First-principles data

[r2SCAN+D3(BJ)] TaNbS4 (P2/m): density of electronic states g(E) within roughly 0.2 eV on either side of the Fermi level = 0.535 states/eV per atom
[GGA-PBEsol] Ir5NiCu4 (P3m1): density of electronic states g(E) within roughly 0.2 eV on either side of the Fermi level = 1.095 states/eV per atom
[OFR2] La2Co2Ge (R-3m): density of electronic states g(E) within roughly 0.2 eV on either side of the Fermi level = 1.130 states/eV per atom
[vdW-DF2] Mn3FePd4 (P2/m), biaxially strained by +1% in the (001) plane: density of electronic states g(E) within roughly 0.2 eV on either side of the Fermi level = 0.664 states/eV per atom, spin polarization near EF = -53.89 %, highest spin magnetic moment among all atomic sites = 3.750 Bohr magnetons
[GGA-PBEsol] ScRe5 (C2/m): density of electronic states g(E) within roughly 0.2 eV on either side of the Fermi level = 0.775 states/eV per atom, polycrystalline shear modulus in the Voigt-Reuss-Hill approximation = 125.2 GPa, modulus of elasticity (Hill average) = 329.4 GPa, νH = 0.315, aggregate compressional wave velocity VP = 5.088 km/s, polycrystalline transverse sound velocity = 2.643 km/s
[TM] Nb3Au2 (I4/mmm), biaxially strained by -0.5% in the (001) plane: density of electronic states g(E) within roughly 0.2 eV on either side of the Fermi level = 0.680 states/eV per atom
[LDA] Cs2NbI6 (Fm-3m), biaxially strained by +1.2% in the (110) plane (remark: doubtful: a missing or small moment may come from starting with too little spin, or none): density of electronic states g(E) within roughly 0.2 eV on either side of the Fermi level = 1.109 states/eV per atom
[optPBE-vdW] Co2IrAl4 (R-3m), cell parameters taken from Co2NiAl4: density of electronic states g(E) within roughly 0.2 eV on either side of the Fermi level = 0.583 states/eV per atom
[AM05] Hf2Ti4NiSb (Pm): density of electronic states g(E) within roughly 0.2 eV on either side of the Fermi level = 1.006 states/eV per atom
[GGA-PBEsol] V6PdPt (Pm-3), cell parameters taken from Ta6PdPt: density of electronic states g(E) within roughly 0.2 eV on either side of the Fermi level = 1.834 states/eV per atom
[r²SCAN] ScWRu (Imma): density of electronic states g(E) within roughly 0.2 eV on either side of the Fermi level = 0.721 states/eV per atom
[r2SCAN+D3(BJ)+SOC] Hf2Ge (I4/mcm), +1.5% uniaxial strain along [110]: density of electronic states g(E) within roughly 0.2 eV on either side of the Fermi level = 0.372 states/eV per atom, strain-induced change in total energy = 3.027 meV per atom, uniaxial normal stress (compression negative) = 3.289 GPa
[AM05] Ba4Mg3Li (P4/mmm): density of electronic states g(E) within roughly 0.2 eV on either side of the Fermi level = 0.988 states/eV per atom
[r²SCAN] ZrMo3 (Immm): density of electronic states g(E) within roughly 0.2 eV on either side of the Fermi level = 0.598 states/eV per atom, mean carrier speed at the Fermi energy = 5.974 10⁵ m/s
[r²SCAN] Ti3SiB (Cmcm), at 6 GPa: density of electronic states g(E) within roughly 0.2 eV on either side of the Fermi level = 0.624 states/eV per atom
[LDA] cesium cobalt trichloride (P6_3/mmc): density of electronic states g(E) within roughly 0.2 eV on either side of the Fermi level = 0.941 states/eV per atom, spin polarization near EF = -99.88 %, highest spin magnetic moment among all atomic sites = 2.394 Bohr magnetons [measured: ordered moment 3.11 μB (for Co, extrapolated to 0 K, by neutron diffraction, on a single crystal)]
[GGA-PBEsol] Fe2Rh2Pd3 (R3m): density of electronic states g(E) within roughly 0.2 eV on either side of the Fermi level = 1.291 states/eV per atom, spin polarization near EF = 13.83 %, highest spin magnetic moment among all atomic sites = 2.892 Bohr magnetons
[HSE] Co4PdCu (P-6) (remark: doubtful: the cells may be in different spin or electronic states, so their differences needn't come from the stated change): density of electronic states g(E) within roughly 0.2 eV on either side of the Fermi level = 0.373 states/eV per atom, spin polarization near EF = -29.25 %, highest spin magnetic moment among all atomic sites = 2.205 Bohr magnetons
[r²SCAN] In3P2As (I4/mmm): density of electronic states g(E) within roughly 0.2 eV on either side of the Fermi level = 0.495 states/eV per atom
[LDA] UAuCu4 (F-43m), +2.4% uniaxial strain parallel to [001] (remark: not the ground state): density of electronic states g(E) within roughly 0.2 eV on either side of the Fermi level = 2.014 states/eV per atom, spin polarization near EF = 83.87 %, highest spin magnetic moment among all atomic sites = 1.287 Bohr magnetons
[WC] Sc2TiO (P63/mmc), +2% biaxial strain in the (0001) plane: density of electronic states g(E) within roughly 0.2 eV on either side of the Fermi level = 0.902 states/eV per atom
[rev-vdW-DF2] Mg2TiVIr2Zn2 (P-4m2): density of electronic states g(E) within roughly 0.2 eV on either side of the Fermi level = 0.725 states/eV per atom
[LDA] β-ZrSi (Cmcm): density of electronic states g(E) within roughly 0.2 eV on either side of the Fermi level = 0.262 states/eV per atom, mean carrier speed at the Fermi energy = 5.005 10⁵ m/s
[GGA-PBEsol] HfPd2Co (P4/mmm): density of electronic states g(E) within roughly 0.2 eV on either side of the Fermi level = 0.710 states/eV per atom, mean carrier speed at the Fermi energy = 2.383 10⁵ m/s, spin polarization near EF = -82.25 %, highest spin magnetic moment among all atomic sites = 0.808 Bohr magnetons, MCA energy (positive for easy-axis anisotropy) = -0.028 meV per atom, E_MCA/V (easy axis positive) = -0.313 MJ/m³